{"formula": "zirconium titanium vanadium arsenide (Zr2TiVAs2)", "sg": "Immm", "xc": "SCAN+rVV10", "mean atomic volume [Å3/atom]": 17}
{"formula": "La4Ni3O8", "sg": "I4/mmm", "xc": "MACE-MPA-0 (machine-learned potential)", "mean atomic volume [Å3/atom]": 14, "experiment": "volume 13.72 Å³/atom (diffraction)"}
{"formula": "rhombohedral ferric fluoride", "xc": "HSE", "remark": "not the ground state", "mean atomic volume [Å3/atom]": 13, "experiment": "volume 12.98 Å³/atom (diffraction)"}
{"formula": "rock-salt titanium(III) nitride", "sg": "Fm-3m", "xc": "HISS", "mean atomic volume [Å3/atom]": 9, "experiment": "volume 9.49 Å³/atom (diffraction)"}
{"formula": "rubidium magnesium indium chloride (RbMgInCl6)", "sg": "P312", "xc": "GGA-PBEsol", "mean atomic volume [Å3/atom]": 30}
{"formula": "intermetallic Ni2Ag3", "sg": "R-3m", "xc": "HISS", "remark": "doubtful", "mean atomic volume [Å3/atom]": 15}
{"formula": "Al3Ga2N4P", "sg": "Imm2", "xc": "GGA-PBEsol", "mean atomic volume [Å3/atom]": 12}
{"formula": "AlTlCu2S3Se", "sg": "P1", "xc": "DFT-LDA", "mean atomic volume [Å3/atom]": 20}
{"formula": "Ba3Zn2O5", "sg": "Immm", "xc": "CHGNet 0.3.0 (machine-learned potential)", "mean atomic volume [Å3/atom]": 17}
{"formula": "cesium rubidium potassium hydride (CsRb2KH4)", "sg": "Cmmm", "xc": "r2SCAN+D3(BJ)", "mean atomic volume [Å3/atom]": 26}
{"formula": "Sc2Si3Ge", "sg": "R-3m", "xc": "HISS", "mean atomic volume [Å3/atom]": 17}
{"formula": "InAl2NAs2", "sg": "Cm", "xc": "DFT-LDA", "mean atomic volume [Å3/atom]": 19}
{"formula": "Ga5As4Sb", "sg": "R3m", "xc": "HSE", "mean atomic volume [Å3/atom]": 24}
{"formula": "magnesium cadmium zinc sulfide (Mg2CdZn3S6)", "sg": "P3m1", "xc": "r²SCAN", "mean atomic volume [Å3/atom]": 22}
{"formula": "K2Li2SeTe", "sg": "P4mm", "case": "-2.4% uniaxial strain along [110]", "xc": "HSE", "mean atomic volume [Å3/atom]": 27}
{"formula": "intermetallic AlVW", "sg": "P3m1", "xc": "r²SCAN", "mean atomic volume [Å3/atom]": 15}
{"formula": "Ag2B2Te2SSe", "sg": "C2", "xc": "r²SCAN", "mean atomic volume [Å3/atom]": 21}
{"formula": "intermetallic AuAg2In", "sg": "F222", "xc": "vdW-DF-cx", "mean atomic volume [Å3/atom]": 18}
{"formula": "alpha′-FeCo", "case": "biaxially strained by +2.4% in the (110) plane", "xc": "r²SCAN", "mean atomic volume [Å3/atom]": 12, "experiment": "unstrained FeCo (Pm-3m): volume 11.66 Å³/atom (diffraction)"}
{"formula": "B3N2As", "sg": "P3m1", "case": "at 4 GPa", "xc": "GGA-PBEsol", "mean atomic volume [Å3/atom]": 8}
{"formula": "vanadium tungsten sulfide (VW2S4)", "sg": "C2/m", "xc": "MACE-MPA-0 (machine-learned potential)", "mean atomic volume [Å3/atom]": 16}
{"formula": "indium aluminum arsenide (InAl3As4)", "sg": "P-43m", "xc": "BLYP", "mean atomic volume [Å3/atom]": 26}
{"formula": "CsHS", "sg": "P21/m", "case": "+1% biaxial strain in the (010) plane", "xc": "r²SCAN", "mean atomic volume [Å3/atom]": 31}
{"formula": "In5PBi2Sb2", "sg": "R3m", "xc": "HSE12s", "mean atomic volume [Å3/atom]": 34}